Simulation summary

We ran HSE06 on Sn$_{2}$ZnSSe$_{2}$ (space group Cmc2$_{1}$) and found that its calculated smallest direct gap is 1.992 eV.

When FePtO$_{4}$ (space group Imm2) is calculated with HSE06 (remark: doubtful), the calculated smallest direct gap is 1.492 eV.

When W$_{4}$S$_{3}$Se$_{5}$ (space group Pm) (+1.6% (001) biaxial strain, out-of-plane dimension fixed) is calculated with r2SCAN+D3(BJ), the mean distance to the nearest neighbour is 2.470 Å, the shortest distance from Se to its first shell of neighbours is 2.533 Å and the longest distance from Se to its first shell of neighbours is 2.545 Å.

When Mn$_{2}$CoGa (space group P4/mmm) is calculated with PBEsol (remark: without LO-TO splitting), the top optical phonon is 308 cm-1.

We ran vdW-DF3-opt2 on Ag2Al2SeS3 (space group C2/m) and found that its hole mass (harmonic mean over directions) is 1.018 m_e.

We ran r2SCAN on 1T''-niobium(IV) telluride and found that its lattice constant a is 15.05 Å, its lattice constant b is 3.694 Å, its lattice constant c is 9.598 Å, its density is 6.993 g/cm³, its mean distance to the nearest neighbour is 2.750 Å and its β of the conventional cell is 111.6 °. In the lab, it shows a = 19.436, b = 3.645, c = 9.327 Å (single crystal, 295 K, single-crystal XRD, on the paper's own axes) and a density of 7.6 g/cm³.

When Na2InBiI6 (space group #146) ((0001) biaxial strain, ε_∥ = +1%, ε_⊥ = 0) is calculated with LDA, the hole mass (harmonic mean over directions) is 0.528 m_e.

We ran PET-OMAD-S+D3(BJ) (machine-learned potential) on C$_{12}$H$_{14}$Ru (space group P2$_{1}$2$_{1}$2$_{1}$) and found that its lowest optical phonon at the zone centre (negative if imaginary) is -66.03 cm⁻¹.

When CaCuFeP$_{2}$ (space group I$\bar{4}$m2) is calculated with PBEsol (remark: not the ground state), the elastic constant C13 is 65.70 GPa, the elastic constant C33 is 168.4 GPa, the elastic constant C44 is 89.67 GPa, the largest spin moment on one atom is 1.466 μB, the Poisson's ratio (Hill average) is 0.210 and the longitudinal speed of sound in a polycrystal is 6.375 km/s.

We ran r2SCAN on sodium metaantimonate (space group Cmcm) (under uniaxial strain of -1% in the [010] direction) and found that its hole mass (harmonic mean over directions) is 1.407 m_e, its energy relative to the unstrained cell is 1.136 meV/atom and its uniaxial stress, positive in tension is -3.019 GPa.

When C$_{2}$H$_{8}$CdI$_{2}$N$_{4}$Se$_{2}$ (space group P2$_{1}$/c) (same cell size and shape as C$_{2}$H$_{8}$CdI$_{2}$N$_{4}$S$_{2}$) is calculated with r2SCAN+D3(BJ), the mean electron mass is 0.90 m_e.

We ran PET-OMat-S (machine-learned potential) on Pt5PdGe3 (space group Amm2) and found that its shear modulus (Hill average) is 27.30 GPa, its Young's modulus (Hill average) is 77.78 GPa, its Poisson's ratio (Hill average) is 0.425, its longitudinal speed of sound in a polycrystal is 3.705 km/s, its transverse speed of sound in a polycrystal is 1.341 km/s and its elastic Debye temperature is 180.7 K.